First-principles data

MnFeRuNi₅ (space group Pmm2); DFT-PBEsol; net moment: 0.93 μB/atom
ReTe₂ (space group P-3m1); rVV10; energy of formation: 0.35 eV/atom
Li₆S₂HI (space group C2), biaxially strained by -1.5% in the (001) plane; HSE06@PBE; calculated smallest direct gap: 4.781 eV
FeTiO₃ (space group R-3), at the lattice parameters of FeNiO₃; DFT-PBE; net moment: 0.80 μB/atom
NiSi2 (space group Fm-3m); DFT-r2SCAN; density of states within about 0.2 eV of the Fermi level: 0.266 states/eV per atom; mean Fermi velocity: 6.688 10⁵ m/s
LiNbO3-type LiTaO₃, +1.5% uniaxial deformation along [11-20], cell otherwise fixed; DFT-PBE (remark: without LO-TO splitting); top optical phonon: 879 cm-1
Mg₃Cu₂O₅ (space group R-3m); MACE-MPA-0 (machine-learned potential) (remark: without LO-TO splitting); top optical phonon: 519 cm-1
tetrataenite (NiFe); LAK (remark: doubtful: it includes the strain energy of another functional's geometry); energy relative to the C2/m structure: -47.15 meV/atom
ZnFeTe2 (space group Pmmm); DFT-PBEsol; energy of formation: 0.09 eV/atom
tetragonal BaO2 (space group I4/mmm); MACE-MPA-0+D3(BJ) (machine-learned potential); volume: 17.1 Å³/atom; vs measured: volume 16.52 Å³/atom (diffraction)
CdHgZnTe₃ (space group Cm); DFT-PBE; calculated smallest direct gap: 0.152 eV
FeCo₂Pd (space group P4/mmm); EAM (force field); bulk modulus: 166 GPa
PbSiF₆ (space group R-3); DFT (LDA) (remark: doubtful); hole mass (harmonic mean over directions): 4.315 m_e
Fe₂PtPd (space group I4/mmm); EAM (force field); elastic constant C44: 91.54 GPa; Poisson's ratio (Hill average): 0.369; longitudinal speed of sound in a polycrystal: 4.516 km/s; transverse speed of sound in a polycrystal: 2.055 km/s; elastic Debye temperature: 293.4 K
TiTa₂NbC₄ (space group Cmmm), strained +2.25% in shear between [100] and [001]; DFT-PBE; density of states within about 0.2 eV of the Fermi level: 0.339 states/eV per atom
InTaCl₈ (space group P2), biaxially strained by -0.75% in the (010) plane; PBE+D3(BJ); longest distance from Ta to its first shell of neighbours: 2.581 Å; strain normal to the (010) plane: 0.799 %
w-BN (space group P6₃mc), +3% equibiaxial strain in (0001), other strain components zero; DFT-PBEsol; lowest optical phonon at the zone centre (negative if imaginary): 464.4 cm⁻¹; mean electronic relative permittivity: 4.632; vs measured: unstrained BN (zincblende, F-43m): electronic permittivity 4.46 (300 K)
Cd2HgS3 (space group P3m1); DFT-PBE; volume: 26.4 Å³/atom
TaNbP₂ (space group Imm2), under uniaxial strain of +0.5% in the [010] direction; DFT-PBEsol; volume: 15.5 Å³/atom
Ba₂TiReO₆ (space group Fm-3m); DFT-r2SCAN; net moment: 0.22 μB/atom
Sr₂TiZrO₆ (space group P4/mmm); DFT-r2SCAN; energy of formation: -3.48 eV/atom
TiSnSe4 (space group P3m1), P3m1 order with 50% unlike pairs; DFT (LDA) (remark: doubtful: it includes the strain energy of another functional's geometry); energy relative to the P3m1 order with 0% unlike pairs: 22.15 meV/atom
HfTiRu2O8 (space group P2/m); DFT-PBEsol; volume: 10.9 Å³/atom
trigonal Te (space group P3₁21), +2% equibiaxial strain in (0001), other strain components zero; WC; calculated band gap: 0.24 eV; vs measured: unstrained Te (P3121): band gap 0.33 eV
Cd₃S₂Se (space group I-4m2); MACE-MPA-0 (machine-learned potential) (remark: without LO-TO splitting); top optical phonon: 258 cm-1
Sc₅InN₆ (space group P2/m), under uniaxial strain of -1% in the [010] direction; DFT-PBE; volume: 11.7 Å³/atom
TaNbTi₂Al₁₂ (space group Pmmm); DFT-r2SCAN; density: 4.598 g/cm³; mean distance to the nearest neighbour: 2.703 Å; lattice constant a: 3.824 Å; lattice constant b: 7.647 Å; lattice constant c: 8.565 Å; mean distance from the Ti site to its 12 nearest neighbours: 2.809 Å
α-SrSi₂, -4.5% equibiaxial strain in (111), other strain components zero; PET-OMat-S (machine-learned potential); energy relative to the unstrained cell: 48.15 meV/atom; mean in-plane stress, positive in tension: -8.022 GPa
MgZnO2 (space group R-3m), -2% uniaxial strain along [1-100]; DFT-PBE; lowest optical phonon at the zone centre (negative if imaginary): 180.4 cm⁻¹
W3Mo5N8 (space group P-3m1), -3% uniaxial strain along [1-100]; DFT-PBEsol; volume: 9.8 Å³/atom
NaLaPI (space group P4/mmm), at the lattice parameters of NaLaAsI; DFT-PBE; shear modulus (Hill average): 21.71 GPa; Young's modulus (Hill average): 53.73 GPa; elastic constant C11: 79.19 GPa; elastic constant C12: 28.77 GPa; elastic constant C13: 9.90 GPa
HfZrO₄ (space group I4₁/a), under uniaxial strain of -2.4% in the [001] direction; DFT-PBEsol (remark: doubtful); hole mass (harmonic mean over directions): 1.797 m_e